Computed values

## AuAlGeSe₄ in I4̄, tetragonal
PBEsol results
volume: 24.0 Å³/atom

## Ag8Al in C2/m
PBEsol results
remark: doubtful
volume: 16.5 Å³/atom

## Hg2Zn4SeTe5 in P3m1
PET-OMat-S (machine-learned potential) results
volume: 30.9 Å³/atom

## Ag₂AuCu₅ in Amm2, orthorhombic
PBEsol results
volume: 13.4 Å³/atom

## tetraiodosilane in I4̄3m, cubic
HSE06+D3 results
remark: doubtful: two programs disagree under rev-vdW-DF2
volume: 54.8 Å³/atom
expt.: SiI4 (Pa-3): volume 42.98 Å³/atom (diffraction)

## V₂Pb in I4/mmm, tetragonal
r2SCAN-L results
volume: 16.8 Å³/atom

## CsRbP₂O₅ in P1, triclinic
PBEsol results
volume: 20.6 Å³/atom

## MgCdSSe in R3m, rhombohedral, uniaxial strain ε = -1.5% along [0001]
MACE-MPA-0 (machine-learned potential) results
volume: 26.5 Å³/atom